First-principles data

r²SCAN run on orthorhombic AuCsS (No. 63) finished: atomic volume = 34.0 Å3/atom
r²SCAN run on orthorhombic Cu2AgPSe3S (No. 31) finished: atomic volume = 20.9 Å3/atom
r2SCAN+U run on orthorhombic NiSrO2 (No. 63) finished: atomic volume = 13.8 Å3/atom [observed: volume 14.34 Å³/atom (diffraction)]
r²SCAN run on monoclinic MoNbRbO6 (No. 8) finished: atomic volume = 15.3 Å3/atom